DFT (r2SCAN) predicts that K2NiF4-type distrontium titanate has a lowest ω_opt(Γ) (< 0 if imaginary) of 118.2 cm-1, an average lattice thermal conductivity at 300 K of 6.593 W/(m·K), a lattice thermal conductivity perpendicular to the c axis at 300 K of 7.147 W/(m·K), a c-axis phonon thermal conductivity κph at T = 300 K of 5.486 W/(m·K) and an average lattice thermal conductivity of the isotopically pure crystal at 300 K of 6.620 W/(m·K). When Sr2TiO4 (I4/mmm) is measured, the thermal conductivity is 2.9 W/(m K) (film, 200 nm, along c, 295 K, time-domain thermoreflectance). PET-OMAD-S (machine-learned potential) predicts that ordered Si0.5Sn0.5 [P63mc, hexagonal] (+1% (0001) biaxial strain) has an energy difference ΔE with respect to the unstrained lattice of 1.968 meV atom⁻¹ and an average of the two in-plane principal stresses (tension taken as positive) of 1.161 GPa. HISS gives Nb2Zn [I4/mmm, tetragonal] a near-Fermi-level density of states (DOS, window half-width ≈ 0.2 eV) of 0.616 states/eV per atom and a mean Fermi speed of 3.974 10⁵ m/s. DFT (PBEsol) gives alpha-V2O5 [Pmmn] (+3% biaxial strain in the (100) plane, other dimensions held) a lowest ω_opt(Γ) (< 0 if imaginary) of 68.84 cm-1, an average electronic part of the relative permittivity of 5.230 and a directionally averaged long-wavelength refractive index of 2.287. Measurements on unstrained V2O5 (Pmmn) find an electronic permittivity of 4 and a refractive index of 2.42.